TaPd2Zn (P4/mmm) / GGA-PBEsol / cell volume per atom: 15 Å^3/atom
Pd$_{7}$SnP$_{2}$Te$_{2}$ (#139), S$_{\mathrm{P}}$, 25% S substitution / TM / density of states N(E) averaged over approximately E$_{F}$ ± 0.4 eV: 0.434 states/eV per atom
TaNb$_{2}$Ru$_{5}$(1 0 0) (#55), d$_{slab}$ = 13.5 Å / HSE06 / calculated band gap: 0.0 eV
CdAs$_{2}$ (#98), Ru$_{\mathrm{Cd}}$, substitution level 1/8 / MS2 / net spin magnetic moment per cell: 2 μ_B / highest spin moment of any atom: 1.311 μ_B
Ti4AuSbN2 (P-6m2) / HSE12 / density of states N(E) averaged over approximately E$_{F}$ ± 0.4 eV: 0.502 states/eV per atom
BaLaAu$_{2}$Zn$_{2}$ (#164), Ga$_{\mathrm{Zn}}$, 25% Ga substitution / r²SCAN / unit-cell edge length a: 4.636 Å / c: 8.306 Å / avg. dopant–NN distance (3 neighbors): 2.677 Å / atomic volume change ΔΩ/Ω$_{0}$: 0.439 %
Y$_{2}$ScInN$_{4}$ (#25), Cd$_{\mathrm{In}}$, substitution level 1/4 / r²SCAN (remark: doubtful: the moment doesn't fit the electron count, so bands are partly filled on this k-mesh) / calculated max. energy gap near E$_{F}$: 0.919 eV / calculated electronic gap between occupied and empty levels: 0.000 eV
Sc$_{3}$In$_{2}$GaN$_{6}$ (#38), neutral V$_{\mathrm{N}}$ (site 1 of 6), 24 atoms per supercell, pure elements as reference / HSE06 (remark: doubtful: it includes the strain energy of another functional's geometry) / ΔE$_{f}$: 2.8 eV
Y2Ir3PdGa4 (P-4m2) / GGA-PBEsol / density of states N(E) averaged over approximately E$_{F}$ ± 0.4 eV: 0.540 states/eV per atom
MoCu$_{3}$Te$_{4}$ (#215), I$_{\mathrm{Te}}$, substitution level 1/16 / r²SCAN / unit-cell edge length a: 5.900 Å / avg. dopant–NN distance (4 neighbors): 2.723 Å / atomic volume change ΔΩ/Ω$_{0}$: 0.350 %
K$_{2}$SnTeO$_{6}$ (#146), neutral Te$_{\mathrm{i}}$, simulation box of 30 atoms / r2SCANh / calculated max. energy gap near E$_{F}$: 2.614 eV / calculated electronic gap between occupied and empty levels: 1.511 eV
KTlCl$_{4}$(0 0 1) (#88), d$_{slab}$ = 3.8 Å / r²SCAN / ionization energy: 8.2 eV
Hf2Zr2Al3 (Cmmm), neutral Hf vacancy, 28-atom cell, from the pure elements / GGA-PBEsol / ΔE$_{f}$: 2.4 eV
TaTe$_{4}$ (#124) / PET-OMAD-S (machine-learned potential) / cell volume per atom: 29 Å^3/atom; vs expt.: TaTe4 (P4cc): volume 28.89 Å³/atom (diffraction)
BaPt$_{2}$Sb$_{2}$ (#12), neutral V$_{\mathrm{Ba}}$, 40 atoms per supercell, pure elements as reference / r2SCAN+SOC (remark: doubtful: it includes the strain energy of another functional's geometry) / ΔE$_{f}$: 3.9 eV
Cs$_{2}$IrFCl$_{5}$(1 0 0) (#107), d$_{slab}$ = 3.6 Å / GGA-PBEsol / density of states N(E) averaged over approximately E$_{F}$ ± 0.2 eV: 0.851 states/eV per atom / spin polarisation in the vicinity of the Fermi level: -90.00 % / highest spin moment of any atom: 0.487 μ_B
BaSrAg2Te2F2 (P4mm), S substituting for F, 1 in 8 / BEEF-vdW / calculated max. energy gap near E$_{F}$: 1.524 eV / calculated electronic gap between occupied and empty levels: 0.000 eV
Mg$_{2}$ZrPt$_{9}$ (#123), Zn$_{\mathrm{Pt}}$ (site 1 of 4), substitution level 1/18 / r²SCAN / substitution energy: 0.2 eV
Mo$_{3}$Sb (#223) / SevenNet-0 (machine-learned potential) / Voigt-Reuss-Hill Poisson ratio ν$_{VRH}$: 0.369 / longitudinal sound speed in the polycrystalline material: 5.281 km s⁻¹ / transverse acoustic velocity v$_{T}$ in polycrystalline form: 2.409 km s⁻¹ / Debye temperature (elastic): 316.1 K
K7TaAs4 (Pmn21), neutral K vacancy (9-fold site), 24-atom cell, from the pure elements / r2SCAN+rVV10 / ΔE$_{f}$: 1.2 eV
AuIn6Bi2 (P2/m), (110) surface, 7.6 Å film / HSE06 / work function Φ: 3.9 eV
Ir2CoPt (R3m), neutral Co vacancy, 36-atom cell, from the pure elements / GGA-PBEsol / ΔE$_{f}$: 1.6 eV
CuSnZnMnSe4 (C2) / OFR2 / density of states N(E) averaged over approximately E$_{F}$ ± 0.4 eV: 0.219 states/eV per atom / spin polarisation in the vicinity of the Fermi level: -5.11 % / highest spin moment of any atom: 4.087 μ_B
Sb3As (R-3m) / r²SCAN / density: 6.189 g cm⁻³ / avg. NN distance r$_{NN}$: 2.734 Å / unit-cell edge length a: 8.431 Å / c: 11.51 Å / avg. distance from As to its 6 NNs: 3.124 Å
WMoS$_{2}$Se$_{2}$ (#187), vanadium on the tungsten site (next to 6 S), substitution level 1/6 / rVV10 (remark: doubtful) / calculated max. energy gap near E$_{F}$: 0.412 eV; vs expt.: WMoS2Se2 (alloy, P63/mmc): optical gap 1.74 eV (nanostructure, UV-Vis absorbance)
Ba$_{4}$Ti$_{3}$O$_{10}$ (#42), H$_{\mathrm{O}}$ (site 2 of 4), substitution level 1/20 / r²SCAN (remark: doubtful: the moment doesn't fit the electron count, so bands are partly filled on this k-mesh) / net spin magnetic moment per cell: 0.625 μ_B / highest spin moment of any atom: 0.121 μ_B
Sc$_{2}$GaAl$_{5}$N$_{8}$ (#8), neutral V$_{\mathrm{Al}}$ (site 4 of 4), simulation box of 64 atoms / DD-r2SCANH (remark: doubtful) / calculated max. energy gap near E$_{F}$: 2.259 eV
NbMo$_{2}$(0 0 1) (#139), d$_{slab}$ = 19.1 Å / LDA / density of states N(E) averaged over approximately E$_{F}$ ± 0.2 eV: 1.051 states/eV per atom
Ta3Al2C (P4132), Ti substituting for Ta, 1 in 12 / LDA (remark: doubtful: it includes the strain energy of another functional's geometry) / substitution energy: -0.4 eV
Hf$_{3}$Ti$_{2}$C$_{2}$N$_{3}$ (#44) / PET-OMat-S (machine-learned potential) / minimum optical phonon frequency ω$_{min}$ at the Γ point (imaginary modes negative): 95.69 cm^-1
CdZn$_{5}$SSe$_{5}$ (#8), neutral V$_{\mathrm{Zn}}$ (site 2 of 5), simulation box of 36 atoms / HSE06 (remark: doubtful: the k-mesh, or the interpolation on it, may be too coarse) / net spin magnetic moment per cell: 2 μ_B / highest spin moment of any atom: 0.240 μ_B
Ge3Se4 (C2/m), (010) surface, 7.4 Å film / PBEsol+D3(BJ) / electron affinity χ: 4.6 eV